Calculated properties

* Co₃Mn₂Ni₃ (space group P4̄m2, #115), +2% strain along the [001] axis, no transverse cell relaxation: MEAM (force field) strain energy 3.394 meV atom⁻¹, stress along the uniaxial loading direction (positive for tension) 4.751 GPa
* otavite (CCdO₃) (space group R3̄c, #167): HSEsol computed minimum direct energy gap 5.294 eV
* CoNi2Fe2 (space group R3m): r2SCAN (remark: doubtful: it includes the strain energy of another functional's geometry) formation enthalpy 0.02 eV atom⁻¹
* O₅Ta₂ (space group I4/mmm, #139): PBE energy relative to the Cm phase 52.78 meV atom⁻¹
* GeZr (space group Fm3̄m, #225): optB86b-vdW volume per atom 20.4 A^3/atom
* PbCaRu2O6 (space group I-42m): SCAN magnetization M 0.36 μB/atom
* AuAgSn2 (space group P-3m1): vdW-DF-cx computed energy band gap 0.00 eV
* GeSiO4 (space group P21): PBE (remark: doubtful) mh* (harmonic average over directions) 2.883 m_0
* AlCuPt₂ (space group P4/mmm, #123), +1.5% uniaxial deformation along [110]: PBE electronic DOS in a window of about ±0.2 eV centered on the Fermi energy 0.189 states/eV per atom, mean carrier speed at the Fermi energy 6.078 10⁵ m/s, strain energy 2.057 meV atom⁻¹, stress along the uniaxial loading direction (positive for tension) 3.077 GPa
* AlN₂Y (space group R3̄m, #166): PBE compression modulus 186 GPa
* alpha-cristobalite O₂Si: PBEsol volume per atom 12.7 A^3/atom [measured: volume 14.27 Å³/atom (diffraction)]
* hexagonal GaN: PBE lattice parameter a 3.222 Å, lattice constant c 5.248 Å, mass density 5.895 g/cm3, average nearest-neighbor distance ⟨dNN⟩ 1.969 Å [measured: a = 3.19, c = 5.18 Å (hexagonal), density 6.1 g/cm³ (hexagonal, 293 K)]